According to r2SCAN, Sc₄SbTe₃ (P6₃/mmc) has a shear modulus of 40 GPa and a modulus of elasticity of 100 GPa.
According to r2SCAN, alpha-silver antimony sulfide (Cc) (NM calculation) has an E_f of -0.2 eV/atom. Experiment gives AgSbS2 (phase not stated) a formation enthalpy of -103 kJ/mol (298 K, EMF).
At the r2SCAN level, beta-silicon nitride (P6₃/m) shows a high-frequency dielectric constant ε∞ (r2SCAN) of 4.00. In experiments on it, the electronic permittivity is 4.
At the r2SCAN level, GdB₂O₄(OH) (P2₁/c) shows a V/N of 9 A^3/atom.
According to r2SCAN+rVV10, Ge₂Te₃ (P1̄) has a magnetization M of 0.0 μB/atom.
At the r2SCAN level, Sc₃CuN (Imma) shows a ρ of 4.34 g/cm³, a signed distance to the hull of all other phases (positive above) of 1 meV per atom, an energy of cohesion of 5.15 eV/atom and a D(EF) of 0.70 per eV per atom.
According to the study of a defect (r2SCAN, against HSE06's band edges), a Hᵢ center in quicklime (CaO) has a defect formation energy E_f (EF at midgap, most favorable chemical potentials) of 1.67 eV.
At the HSE06 level, Ra₂Ta₂O₇ (Cmcm) shows an E_f of -3.0 eV/atom.
At the PBEsol level, Nb₃Be₂B₂ (Immm) shows a ρ of 6.77 g/cm³, a signed distance to the hull of all other phases (positive above) of 18 meV per atom and a D(EF) of 0.34 per eV per atom.
At the r2SCAN level, Y₂Au₃Cd₃ (R3m) shows an incompressibility of 88 GPa.
According to r2SCAN, MnFeGa (P4/mmm) has a magnetization M of 1.9 μB/atom.
At the r2SCAN level, discandium carbide (Sc₂C) (P3̄m1) shows a V/N of 18 A^3/atom.
According to BEEF-vdW, on RPBE's structures, the ThCo₂Ni₃ (010) surface (Cmmm) has a ΔE_OH* (BEEF-vdW) of -1.86 eV, an adsorption energy ΔE_Cl calculated with the BEEF-vdW functional of -2.63 eV and a ΔΔE_ads(Cl − OH) from DFT with BEEF-vdW of -0.78 eV.
At the r2SCAN level, La₆Ge₃N₂ (I4/mmm) shows an E_f of -1.1 eV/atom.
At the r2SCAN level, PrPdSb (P6₃/mmc) shows a ρ of 8.22 g/cm³, a signed distance to the hull of all other phases (positive above) of 16 meV per atom and a D(EF) of 0.33 per eV per atom.
According to r2SCAN, the Mn₂Al₁₃ (011̄) surface (P1̄) has a surface energy of 1.1 J m-2.
According to r2SCAN, Ca₈TiNb₆MoO₂₄(O₂)₄ (P1) (NM calculation) has an E_f of -2.8 eV/atom.
According to r2SCAN, Mg₄Ir₇As₆ (Im3̄m) has a ρ of 11.77 g/cm³, a signed distance to the hull of all other phases (positive above) of 4 meV per atom, an energy of cohesion of 4.84 eV/atom and a D(EF) of 0.35 per eV per atom.
At the r2SCAN level, the ordered Ti₃Sn₀.₇₅Ge₀.₂₅O₈ (111̄) surface (C2) shows a surface energy of 1.3 J m-2.
At the r2SCAN level, Ga₃₂Al₁₅AsO₇₂ (P3) shows an E_f of -2.4 eV/atom.
At the PBEsol level, the hexagonal titanium diboride (112̄2) surface shows a work function of 4.4 eV. Experimentally, TiB2 (P6/mmm) has a work function of 4.1 eV (298 K).
According to revTPSS, NaCl-type erbium bismuthide has a V/N of 30 A^3/atom. Experiment gives it a volume of 29.59 Å³/atom (diffraction).
According to r2SCAN, InSiS₃ (P3̄1m) has a ρ of 3.45 g/cm³, a signed distance to the hull of all other phases (positive above) of 14 meV per atom and an energy of cohesion of 3.91 eV/atom.
According to r2SCAN+U, LiNiSnO₄ (Imma) (remark: the crystal is unstable) has an energy required to liberate one O₂ molecule of -0.62 eV per molecule.
According to r2SCAN+rVV10, the CuAlSeS (110) surface (I2₁2₁2₁) has a surface energy of 0.7 J m-2.
At the r2SCAN level, ZrPdGe (Pnma) shows an E_f of -0.9 eV/atom.
According to r2SCAN, Nb₄AlC₃ MAX phase has a ρ of 6.95 g/cm³, a signed distance to the hull of all other phases (positive above) of 13 meV per atom, an energy of cohesion of 7.16 eV/atom and a D(EF) of 0.28 per eV per atom. As measured, it has a density of 6.98 g/cm³.
According to the study of a defect (r2SCAN, against HSE06's band edges), interstitial O in Mg3HgS4 (P-43m) has a defect formation energy E_f (EF at midgap, most favorable chemical potentials) of 1.86 eV and an interstitial formation energy at mid-gap (elemental reference) of -0.73 eV.
According to optB86b-vdW, Na₂TiP₂ (Ibam) has a V/N of 24 A^3/atom.
At the r2SCAN+U+rVV10 level, CoAlO₃ (P2₁/m) shows a shear modulus of 82 GPa and a modulus of elasticity of 214 GPa.
At the HSE06 level, RhSbSe (P2₁3) shows a magnetization M of 0.0 μB/atom.
At the r2SCAN level, the LaNiGeH (112) surface (P4/nmm) (NM calculation) shows a surface energy of 1.2 J m-2.